Simulation summary

formula; symmetry; system; method; remark; mean electron mass [m_e]; lab value
tetragonal HfGeO₄ (hafnium germanate); I4₁/amd; -; r2SCAN; -; 0.47; -
zinc-blende ZnS; F-43m; -; HSE06; -; 0.20; electron mass 0.2 m_e (infrared cyclotron resonance in pulsed fields)
K2ScInO4; P-3m1; 1 + 1 superlattice; LDA; -; 0.48; -
orthorhombic ordered SrYCuSe₀.₅S₀.₅Te₂; Amm2; -; PBEsol; -; 0.49; -
tetragonal ZnAg₂GeTe₄; I4̄; -; r2SCAN; -; 0.06; -
orthorhombic MgSiAsP; I2₁2₁2₁; periodic 1/1 multilayer; r2SCAN; -; 0.34; -
trigonal LuYH₂ClI₃; P3m1; periodic 2/2 multilayer; r2SCAN+rVV10; -; 1.26; -
YLuBi2O8; C2; 1 + 1 superlattice; HSE06; -; 0.36; -
tetragonal HgBeSiGeAs₄; I4̄; periodic 3/3 multilayer; PBEsol; doubtful; 0.26; -
tetragonal TiSiO₄ (titanium orthosilicate); I4₁md; -; r2SCAN; -; 2.23; -
tetragonal Al₂YLaO₆; P4/mmm; periodic 1/1 multilayer; rSCAN; -; 0.52; -
B4 magnesium sulfide; -; -; WC; -; 0.24; -